Simulation summary

Calculations on MgInP2C2 (Pmm2) (on the lattice of MgInB2C2) with DFT-LDA yield a calculated band gap of 0.00 eV.
With WC, we obtain for Sn₂WZrSe₄S₄ (C2/m, no. 12) a calculated band gap of 0.00 eV.
Calculations on YAl2N3 (P-3m1) with DFT (PBEsol) yield a calculated band gap of 0.55 eV.
Calculations on MoZrP₂ (Imm2, no. 44) (under uniaxial strain of +1.5% in the [001] direction) with DFT (PBE) yield a calculated band gap of 0.00 eV.
Calculations on InAuO₃ (C2/c, no. 15) with DFT (PBEsol) yield a calculated band gap of 1.10 eV.
With r2SCAN+D3(BJ), we obtain for Sn₂CO₂ (I4̄m2, no. 119) a calculated band gap of 0.57 eV.
Calculations on a nanosheet of Sn₂SSe₃ with HSEsol yield a calculated band gap of 1.41 eV.
Calculations on Hg₂Cd₃Se₅ (I4̄m2, no. 119) with LDA (VWN) yield a calculated band gap of 0.00 eV.
With rSCAN, we obtain for Y3Sc2AlN6 (Cm) (+1.6% biaxial strain in the (100) plane) a calculated band gap of 0.71 eV.
With WC, we obtain for CdSiN₂ (R3m, no. 160) a calculated band gap of 0.00 eV.
Calculations on Sr₂SiCO₆ (R32, no. 155) ((0001) in-plane biaxial strain of +3%) with GLLB-SC yield a calculated band gap of 6.87 eV.
Calculations on CrCoO₄ (Cmcm, no. 63) ((010) in-plane biaxial strain of +2.4%) with DFT (PBEsol) (remark: doubtful) yield a calculated band gap of 0.00 eV.
Calculations on SnTiS₄ (P3m1, no. 156) with vdW-DF-C09 yield a calculated band gap of 0.34 eV.
Calculations on rutile-type SiO₂ with HSE06@PBE yield a calculated band gap of 7.69 eV. As measured, it has an optical gap of 8.75 eV (single crystal, 290 K, optical absorption threshold).
With HSE06@PBE, we obtain for SnGa4Se7 (Pc) a calculated band gap of 2.45 eV. Measurements on it find a band gap of 2.55 eV.
With DFT (PBEsol), we obtain for gamma-AlLiO₂ ((001) in-plane biaxial strain of -0.8%) a calculated band gap of 4.68 eV.
Calculations on InAlN2 (Pmc21) (+2.4% biaxial strain in the (001) plane, other dimensions held) with DFT-LDA yield a calculated band gap of 1.34 eV. When Al0.5In0.5N (alloy, wurtzite, P63mc) is measured, the optical gap is 2.56 eV (film, sputtered on sapphire, degenerate n-type 10^20-10^21 cm-3, Burstein-Moss shifted).
Calculations on NbAlC₂ (P6₃mc, no. 186) with HSE06@PBE yield a calculated band gap of 1.33 eV.
With GW (G₀W₀@PBE), we obtain for SnSrNa₂O₄ (P6̄m2, no. 187) a calculated band gap of 1.86 eV.
With GLLB-SC, we obtain for MgCdTe2 (P-4m2) (+1.2% uniaxial strain along [001]) a calculated band gap of 2.68 eV.
Calculations on PtTiMo₆ (Pm3̄, no. 200) with WC yield a calculated band gap of 0.00 eV.
Calculations on AgLiO₂ (C2/m, no. 12) (10 GPa) with DFT (PBEsol) (remark: doubtful) yield a calculated band gap of 0.38 eV.
Calculations on Mo4S4Se3Te (P3m1) with DFT-LDA yield a calculated band gap of 0.00 eV.
With DFT (PBE), we obtain for Ga₂NP (Pm, no. 6) ((100) in-plane biaxial strain of +2%) a calculated band gap of 0.00 eV.
With HSE06 hybrid DFT, we obtain for LiTaS₂ (P6₃/mmc, no. 194) a calculated band gap of 0.60 eV.
Calculations on ScIn2Al3N6 (P31m) with r2SCAN meta-GGA yield a calculated band gap of 2.63 eV.
Calculations on W₄S₃Se₅ (P3m1, no. 156) ((0001) in-plane biaxial strain of +1.5%) with DFT (PBE) yield a calculated band gap of 0.63 eV.
Calculations on InP (ε_biax = +2.4% in the (110) plane, all other strains zero) with GW (G₀W₀@PBE) yield a calculated band gap of 0.54 eV. Experiment gives unstrained InP (zinc blende, F-43m) a band gap of 1.34 eV (300 K).
Calculations on InCrV2O8 (C2/m) (-1% biaxial strain in the (001) plane) with DFT (PBE) yield a calculated band gap of 1.27 eV.
Calculations on Ge3Si (P-4m2) (-3% biaxial strain in the (100) plane, other dimensions held) with rVV10 yield a calculated band gap of 0.00 eV.
Calculations on ZnGe₂O₅ (Cmcm, no. 63) with HSE06@PBE yield a calculated band gap of 3.28 eV.
Calculations on AlIn₃P₂As₂ (Cm, no. 8) with HSE06@PBE yield a calculated band gap of 1.28 eV.